First-principles data

PBEsol+DMFT run on cubic TaRuCoGa (space group F-43m, No. 216), +2% biaxial strain in the (111) plane finished: computed band-gap energy = 0.00 eV
r2SCAN run on monoclinic In6S7 (space group P21/m, No. 11), -0.8% uniaxial strain along [010] finished: computed band-gap energy = 0.47 eV [experimental value: unstrained In6S7 (P21/m): band gap 0.93 eV (optical band-edge spectroscopy)]
optB86b-vdW run on monoclinic Ti2HfMoC4 (space group C2/m, No. 12), +1.5% biaxial strain in the (001) plane finished: DOS within ~0.2 eV of E_F = 0.345 states/eV per atom
MACE-MPA-0 (machine-learned potential) run on triclinic ordered PdSe0.875S0.125 (space group P1, No. 1), at 4.5 GPa finished: volume = 19.6 Å³ per atom
PBEsol run on monoclinic Pb3Mg3Se2Te4 (space group Cm, No. 8) finished: volume = 34.6 Å³ per atom
PBEsol run on tetragonal TaTiCo6 (space group I4mm, No. 107) finished: volume = 11.4 Å³ per atom
r2SCAN run on rhombohedral BaAl2SnO6 (space group R-3, No. 148) finished: harmonic mean of the directional hole effective masses = 1.760 m0
PBEsol run on melilite-type Sr2MnGe2OS6, spins ferromagnetic finished: formation energy per atom = -1.24 eV per atom
r2SCAN run on monoclinic AgInTeSe (space group Pc, No. 7), P1 order with 50% unlike pairs finished: volume = 31.0 Å³ per atom
PBEsol run on Pt7Cu (space group Fm-3m) finished: volume = 14.6 Å³ per atom [experimental value: volume 14.77 Å³/atom (diffraction)]
WC run on SnSiGeO6 (space group P1), +2.4% biaxial strain in the (010) plane, other dimensions held (remark: doubtful) finished: harmonic mean of the directional hole effective masses = 4.156 m0
HSE06 run on trigonal Sr2CoZnO2S2 (space group P3m1, No. 156) finished: lattice parameter along the a axis = 3.921 Å, lattice constant c = 11.55 Å, mass density = 4.271 g/cc, average distance from each atom to its closest neighbor = 2.143 Å
PET-OMat-S (machine-learned potential) run on monoclinic Cu3Co4Ag (space group Cm, No. 8) (remark: without LO-TO splitting) finished: highest-frequency Γ mode without LO–TO splitting = 288 cm⁻¹
PBEsol run on tetragonal TaAu6Ni (space group P4/mmm, No. 123) finished: DOS within ~0.4 eV of E_F = 1.077 states/eV per atom
r2SCAN run on tetragonal Np2Rh2Sn (space group P4/mbm, No. 127), +2% uniaxial strain along [001] finished: net spin moment = 1.45 μB per atom
HISS run on Sr2Sc2O5 (space group P4/mmm) finished: computed band-gap energy = 4.19 eV
evGW0@r²SCAN run on trigonal InBN2 (space group P3m1, No. 156), on the lattice of GaBN2 finished: computed minimum direct band gap = 2.897 eV
HSE03 run on VSn2PtS8 (space group P2/m), -3.6% uniaxial strain along [100] (remark: doubtful: the cells may be in different spin or electronic states, so their differences needn't come from the stated change) finished: net spin moment = 0.08 μB per atom
LDA run on spinel Ge2SiN4, -2.25% biaxial strain in the (001) plane finished: volume = 8.9 Å³ per atom
PBEsol+D3(BJ) run on Mg2PbZn2Te5 (space group I-4m2) (remark: doubtful: it includes the strain energy of another functional's geometry) finished: formation energy per atom = -0.32 eV per atom
PET-MAD-S 1.6+D3(BJ) (machine-learned potential) run on tetragonal MgCdHg2Te4 (space group I-42m, No. 121) finished: compression modulus = 40 GPa
r2SCAN run on orthorhombic CoFeBi2O8 (space group Cmmm, No. 65) (remark: doubtful: the run may have ended in a false, metastable or unconverged electronic or spin state) finished: mass density = 7.851 g/cc, average distance from each atom to its closest neighbor = 1.928 Å, lattice parameter along the a axis = 6.514 Å, b-axis length = 6.532 Å, lattice constant c = 6.569 Å, average distance from the Co site to its 6 nearest neighbors = 2.012 Å
SevenNet-l3i5 (machine-learned potential) run on orthorhombic Pt5NiGe3 (space group Amm2, No. 38) finished: lowest ω_opt(Γ) (< 0 if imaginary) = 43.38 cm⁻¹
SevenNet-l3i5 (machine-learned potential) run on orthorhombic Y4PdGa3 (space group Imm2, No. 44) finished: volume = 23.9 Å³ per atom